Computed values

Q: What does AM05 give for Pb4ZnS4Se in R3m?
A: The electron effective mass is 0.89 m_e.

Task: estimate the DFT (r2SCAN) result for Sc2ZnGeN4 in I-4 (+2.4% biaxial strain in the (110) plane, other dimensions held).
Answer: ε_s 12

In the lab, unstrained VSi2 (P6422) shows a volume of 12.82 Å³/atom (diffraction).
Q: What does DFT (PBEsol) give for vanadium disilicide (VSi2) in Fddd (-1% biaxial strain in the (100) plane)?
A: The mean atomic volume is 12 Å³ per atom.

Q: What does SevenNet-0 (machine-learned potential) give for TiPt8 in I4/mmm?
A: The lowest Γ-point phonon frequency excluding acoustic modes (imaginary reported as negative) is 44.02 cm^-1.

Task: estimate the DFT (PBEsol) result for TaPt2 in Cmcm (-1.5% uniaxial strain along [100]).
Answer: longest Pt bond length in the first coordination shell 3.129 angstrom and strain averaged over the two transverse directions 0.452 %

Task: estimate the hybrid DFT (HSE06) result for BeCu2SnS4 in I-4.
Answer: volumetric mass density 4.279 g/cc, mean nearest-neighbour (NN) spacing 2.210 angstrom, length of lattice vector a 5.341 angstrom, c-axis lattice parameter 10.43 angstrom and mean interatomic distance between sulfur and its 4 nearest neighbouring atoms 2.299 angstrom

Q: What does optPBE-vdW give for cobalt phosphoselenide (CoPSe) in P213?
A: The mean atomic volume is 15 Å³ per atom.

Task: estimate the PBE0 result for Li2MgBr4 in Cmmm (+2.25% shear strain between [100] and [001]).
Answer: calculated smallest valence-to-conduction band gap at the same k-point 6.527 eV, strain-induced change in total energy 0.339 meV/atom and stress in shear 0.203 GPa

Task: estimate the DFT (PBEsol) result for CaAgSi3 in I4mm.
Answer: mean atomic volume 18 Å³ per atom

Q: What does DFT (PBEsol) give for Ta4GaSi in I422?
A: The electron-phonon resistivity at 300 K is 39 uOhm cm.

Task: estimate the DFT (PBEsol) result for Hf2NbAl in P4/mmm (on the lattice of Hf2ZrAl).
Answer: density of states within about 0.2 eV of the Fermi energy 1.007 states/eV per atom, Fermi velocity averaged over the Fermi surface 3.136 10⁵ m/s, unscreened plasma energy averaged over polarisation directions 4.199 eV, unscreened plasma energy in the basal plane 3.942 eV, Drude plasma energy ħω_p along the c axis 4.670 eV and orientationally averaged ρλ figure of merit 11.22 10⁻¹⁶ Ω m²

Q: What does vdW-DF-C09 give for Ca5VO6 in C2/m (-2% uniaxial strain along [010]) (remark: not the ground state)?
A: The magnetization M is 0.2 Bohr magnetons per atom.

Q: What does MACE-MPA-0+D3(BJ) (machine-learned potential) give for 1T-platinum(IV) sulfide (+3.38% shear strain between [1-100] and [0001])?
A: The lowest Γ-point phonon frequency excluding acoustic modes (imaginary reported as negative) is 275.9 cm^-1.

Task: estimate the DFT (r2SCAN) result for TiPdGe in P-62m (+1% uniaxial strain along [11-20]).
Answer: lowest Γ-point phonon frequency excluding acoustic modes (imaginary reported as negative) 79.03 cm^-1

Q: What does DFT (r2SCAN) give for Rb2InGaS4 in P2/m?
A: The lowest Γ-point phonon frequency excluding acoustic modes (imaginary reported as negative) is 58.50 cm^-1, the ε_∞ (isotropic average) is 5.288 and the zero-frequency electronic refractive index (directional average) is 2.300.

Task: estimate the rigid-ion Morse (force field) result for ZrGeO4 in I41/amd (-1% biaxial strain in the (001) plane).
Answer: strain-induced change in total energy 3.801 meV/atom and average in-plane stress (tensile positive) -5.227 GPa

Task: estimate the AM05 result for VCr7 in I4/mmm.
Answer: formation energy per atom 0.0 eV/atom

Q: What does r²SCAN+rVV10 give for AuCoPd2As2 in P-4m2?
A: The magnetization M is 0.3 Bohr magnetons per atom.

Task: estimate the MGGAC result for Hf2SnSe4Te2 in P3m1.
Answer: density of states within about 0.2 eV of the Fermi energy 0.114 states/eV per atom

Q: What does BLYP give for AgZnVSO3 in P1 (remark: doubtful: it includes the strain energy of another functional's geometry)?
A: The energy relative to the composition-weighted average of AgZnVO4 and AgZnVS4 in their I-4 forms is -16.61 meV/atom.

Task: estimate the DFT (PBEsol) result for AuAl in P63/mmc.
Answer: in-plane ρλ product 8.928 10⁻¹⁶ Ω m² and ρ × λ parallel to the c axis 10.33 10⁻¹⁶ Ω m²

Q: What does DFT (LDA) give for Nb4AlGeC2 in P-6m2?
A: The density of states within about 0.2 eV of the Fermi energy is 0.387 states/eV per atom.

Q: What does r²SCAN+rVV10 give for Mg2Ga in P63/mmc?
A: The density of states within about 0.2 eV of the Fermi energy is 0.349 states/eV per atom.

Task: estimate the DFT (r2SCAN) result for ordered PbS0.5Se0.5 in I41/amd.
Answer: lowest Γ-point phonon frequency excluding acoustic modes (imaginary reported as negative) -29.36 cm^-1

As measured, Hg3Te2Cl2 (I213) has a band gap of 2.63 eV (295 K, absorption edge).
Q: What does rSCAN give for Hg3Te2Cl2 in I213?
A: The calculated band gap is 2.2 eV.

Q: What does hybrid DFT (HSE06) give for AuSbO4 in I-4?
A: The electron effective mass is 0.50 m_e.

Q: What does SCAN give for Ni4InSn7 in P-43m?
A: The mean atomic volume is 20 Å³ per atom.

Task: estimate the DFT (r2SCAN) result for ordered Sn0.5Ge0.5O2 in Pnc2.
Answer: lowest Γ-point phonon frequency excluding acoustic modes (imaginary reported as negative) 158.2 cm^-1, mean phonon thermal conductivity κ_ph at a temperature of 300 K 11.86 W/m·K and orientation-averaged phonon thermal conductivity at 300 K for isotopically pure material 12.09 W/m·K

Task: estimate the hybrid DFT (HSE06) result for In2Al4AsP3Sb2 in C2.
Answer: mean atomic volume 25 Å³ per atom

Q: What does DFT (LDA) give for Ba3CdO4 in Cmmm (remark: doubtful)?
A: The harmonic mean of the directional hole effective masses is 0.859 m_e.

Q: What does hybrid DFT (HSE06) give for ordered In0.6Ga0.4P0.8Sb0.2 in Cm?
A: The length of lattice vector a is 13.72 angstrom, the lattice parameter b is 4.140 angstrom, the c-axis lattice parameter is 10.15 angstrom, the volumetric mass density is 4.821 g/cc, the mean nearest-neighbour (NN) spacing is 2.453 angstrom and the β angle of the conventional unit cell is 119.4 °.

Q: What does DFT (PBEsol) give for ordered Cs0.5K0.5NaTe in P-3m1?
A: The length of lattice vector a is 5.349 angstrom, the c-axis lattice parameter is 8.825 angstrom, the volumetric mass density is 3.593 g/cc and the mean nearest-neighbour (NN) spacing is 3.313 angstrom.